Within DFT-PBEsol, cadmium zinc sulfide (CdZn2S3) [P3m1, #156] is found to have a bulk modulus of 71 GPa. Within PBEsol on HSE06 bands with spin–orbit coupling, ordered Cd0.5Zn0.5S [P3m1, #156] is found to have an electron mobility at 300 K (mean over directions) of 376.1 cm²/(V s), an electron mobility at 300 K (in the basal plane) of 363.4 cm²/(V s), an electron mobility at 300 K (along c) of 401.3 cm²/(V s), a hole mobility at 300 K (mean over directions) of 27.26 cm²/(V s), a hole mobility at 300 K (in the basal plane) of 30.89 cm²/(V s) and a hole mobility at 300 K (along c) of 20.00 cm²/(V s). Ti2HfC2N [I4mm, #107] was studied in DFT-r2SCAN, where its density of states within about 0.2 eV of the Fermi level equals 0.241 states/eV per atom, its shear modulus (Hill average) equals 202.8 GPa, its Young's modulus (Hill average) equals 482.9 GPa, its elastic constant C11 equals 515.7 GPa, its elastic constant C12 equals 131.4 GPa and its elastic constant C13 equals 119.4 GPa. Within SevenNet-l3i5 (machine-learned potential), RbSe3Cl [R3m, #160] (remark: doubtful: it relaxed to a cell whose proportions differ from the given one's by over 8%; without LO-TO splitting) is found to have a highest zone-center phonon of 298 cm⁻¹. fluorite CdF2 [Fm-3m] (+2.4% biaxial strain in the (001) plane, other dimensions held) was studied in DFT (LDA) (remark: doubtful), where its hole mass (harmonic mean over directions) equals 2.666 m_e. Experiment gives unstrained GaAs (F-43m) a shear modulus of 46.6 GPa, a Young's modulus of 124 GPa, a Poisson's ratio of 0.23 and a longitudinal speed of sound of 5150 m/s. zinc-blende gallium arsenide [F-43m, #216] (-0.5% [110] uniaxial strain) was studied in DFT-PBEsol, where its shear modulus (Hill average) equals 43.08 GPa, its Young's modulus (Hill average) equals 107.4 GPa, its energy relative to the unstrained cell equals 0.243 meV/atom, its Poisson's ratio (Hill average) equals 0.247 and its longitudinal speed of sound in a polycrystal equals 4.918 km/s. Within PET-OMAD-S (machine-learned potential), Sr4Cl7F [P-43m] is found to have a highest zone-centre vibration of the computed cell of 215.2 cm⁻¹. Within PET-OMat-S (machine-learned potential), tantalum molybdenum nitride (TaMoN2) [P-6m2, #187] is found to have a shear modulus (Hill average) of 184.1 GPa, a Young's modulus (Hill average) of 470.5 GPa, an elastic constant C11 of 601.4 GPa, an elastic constant C12 of 211.5 GPa, an elastic constant C13 of 222.0 GPa and an elastic constant C33 of 673.3 GPa.